Simulation summary

- BaMn2SbBi [P3m1]: LDA density of states within about 0.2 eV of the Fermi level 0.498 states/eV per atom, largest spin moment on one atom 3.423 μB
- CoCu$_{3}$ [P4/mmm]: PBEsol density of states within about 0.2 eV of the Fermi level 0.731 states/eV per atom, mean Fermi velocity 3.746 10⁵ m/s, spin polarisation near the Fermi level -57.66 %, largest spin moment on one atom 1.618 μB
- ZnCo [Pm$\bar{3}$m]: r2SCAN density of states within about 0.2 eV of the Fermi level 1.542 states/eV per atom, mean Fermi velocity 2.602 10⁵ m/s, spin polarisation near the Fermi level -74.47 %, largest spin moment on one atom 1.306 μB
- SnMoS$_{4}$ [P$\bar{3}$m1]: rev-vdW-DF2 density of states within about 0.2 eV of the Fermi level 0.237 states/eV per atom
- ZrTiPdSi$_{3}$ [Amm2]: PBE density of states within about 0.2 eV of the Fermi level 0.695 states/eV per atom
- LaPt [Cmcm]: PBE density of states within about 0.2 eV of the Fermi level 0.707 states/eV per atom, mean Fermi velocity 5.490 10⁵ m/s
- NaLiMo2O4 [C2/m], +1.6% biaxial strain in the (100) plane: PBE density of states within about 0.2 eV of the Fermi level 0.120 states/eV per atom
- Zn$_{2}$SSe [P4/mmm], under 2 GPa pressure: LDA density of states within about 0.2 eV of the Fermi level 0.240 states/eV per atom, mean Fermi velocity 4.303 10⁵ m/s
- BaCaIr$_{2}$O$_{6}$ [P4/mmm], under 3 GPa pressure: optB88-vdW density of states within about 0.2 eV of the Fermi level 0.546 states/eV per atom
- ReMoSe$_{4}$ [P$\bar{6}$m2]: r2SCAN density of states within about 0.2 eV of the Fermi level 0.539 states/eV per atom
- TaNb$_{3}$C$_{2}$N$_{2}$ [C2/m], biaxial ε$_{∥}$ = +3%, (100) plane: AM05 density of states within about 0.2 eV of the Fermi level 0.369 states/eV per atom, energy relative to the unstrained cell 31.93 meV/atom, mean in-plane stress, positive in tension 15.30 GPa
- rock-salt niobium(IV) carbide [Fm$\bar{3}$m], under 4.5 GPa pressure: LAK density of states within about 0.2 eV of the Fermi level 0.352 states/eV per atom, mean Fermi velocity 8.495 10⁵ m/s, Drude plasma energy (mean over directions) 7.699 eV, resistivity times mean free path, ρλ (mean over directions) 7.162 10⁻¹⁶ Ω m²
- TiWAl$_{4}$ [Amm2]: PBEsol density of states within about 0.2 eV of the Fermi level 0.606 states/eV per atom
- VWN$_{2}$ [P4/mmm]: PBE density of states within about 0.2 eV of the Fermi level 0.730 states/eV per atom, mean Fermi velocity 4.176 10⁵ m/s, spin polarisation near the Fermi level 20.84 %, largest spin moment on one atom 1.007 μB
- InBSb$_{2}$ [P$\bar{4}$m2]: PBEsol density of states within about 0.2 eV of the Fermi level 0.128 states/eV per atom, shear modulus (Hill average) 27.97 GPa, Young's modulus (Hill average) 72.99 GPa, elastic constant C11 95.80 GPa, elastic constant C12 37.16 GPa, elastic constant C13 47.70 GPa
- AuGaTe$_{2}$ [P3m1]: TPSS density of states within about 0.2 eV of the Fermi level 0.303 states/eV per atom, mean Fermi velocity 3.297 10⁵ m/s
- TiTaGe$_{2}$Si$_{2}$ [F222], biaxially strained by +1.6% in the (001) plane, cell otherwise fixed: LDA density of states within about 0.2 eV of the Fermi level 0.300 states/eV per atom, energy relative to the unstrained cell 8.155 meV/atom, mean in-plane stress, positive in tension 5.367 GPa
- Nb$_{3}$W$_{3}$C$_{4}$ [P4mm], under 2.5 GPa pressure: PBEsol density of states within about 0.2 eV of the Fermi level 0.389 states/eV per atom
- SrAuSi3 [I4mm]: LDA+SOC density of states within about 0.2 eV of the Fermi level 0.252 states/eV per atom
- fluorite-type PtSn$_{2}$: PBEsol density of states within about 0.2 eV of the Fermi level 0.361 states/eV per atom, mean Fermi velocity 9.013 10⁵ m/s
- ZrWN2 [Imm2]: PBE (remark: doubtful) density of states within about 0.2 eV of the Fermi level 0.040 states/eV per atom
- BiVSe4 [P-6m2], +4.5% shear strain between [11-20] and [0001]: PBE+D3(BJ) density of states within about 0.2 eV of the Fermi level 0.535 states/eV per atom, spin polarisation near the Fermi level -9.67 %, largest spin moment on one atom 0.985 μB, energy relative to the unstrained cell -0.071 meV/atom, shear stress -0.047 GPa
- fcc cobalt metal: PBEsol density of states within about 0.2 eV of the Fermi level 1.144 states/eV per atom, mean Fermi velocity 3.740 10⁵ m/s, spin polarisation near the Fermi level -73.55 %, shear modulus (Hill average) 115.5 GPa, Young's modulus (Hill average) 299.1 GPa, elastic constant C11 333.8 GPa [measured: Young's modulus = 199.7 GPa (β (fcc), 298 K), C11 = 225 GPa (298 K); Co (P63/mmc): shear modulus = 76.532 GPa]
- Pt$_{2}$GeSi [Pmc2$_{1}$]: PW91 density of states within about 0.2 eV of the Fermi level 0.240 states/eV per atom
- MoRu$_{2}$Al [Fm$\bar{3}$m]: PBEsol density of states within about 0.2 eV of the Fermi level 0.906 states/eV per atom, mean Fermi velocity 2.549 10⁵ m/s, shear modulus (Hill average) 96.50 GPa, Young's modulus (Hill average) 258.2 GPa, elastic constant C11 359.2 GPa, elastic constant C12 218.7 GPa
- Ba$_{2}$TaIrO$_{6}$ [P4/mmm]: LDA density of states within about 0.2 eV of the Fermi level 0.289 states/eV per atom
- WMo [Cmme], biaxially strained by +1.5% in the (001) plane, cell otherwise fixed: PW91 density of states within about 0.2 eV of the Fermi level 0.566 states/eV per atom, mean Fermi velocity 7.218 10⁵ m/s
- PdCuP [P$\bar{6}$2m]: PBEsol density of states within about 0.2 eV of the Fermi level 0.347 states/eV per atom
- D03 Cu$_{3}$Al [Fm$\bar{3}$m]: LDA density of states within about 0.2 eV of the Fermi level 0.258 states/eV per atom, mean Fermi velocity 12.02 10⁵ m/s, shear modulus (Hill average) 40.13 GPa, Young's modulus (Hill average) 111.3 GPa, elastic constant C11 167.6 GPa, elastic constant C12 162.6 GPa [measured: Cu3Al (bcc, Im-3m): Young's modulus = 81.4 GPa (polycrystal, 873 K)]
- Sn$_{2}$Zn$_{3}$SSe$_{4}$ [Cm]: LDA density of states within about 0.2 eV of the Fermi level 0.162 states/eV per atom
- Au$_{6}$InSn [P4/mmm]: WC density of states within about 0.2 eV of the Fermi level 0.334 states/eV per atom
- MgAg$_{2}$ [Cmcm]: PBE+D3(BJ) density of states within about 0.2 eV of the Fermi level 0.323 states/eV per atom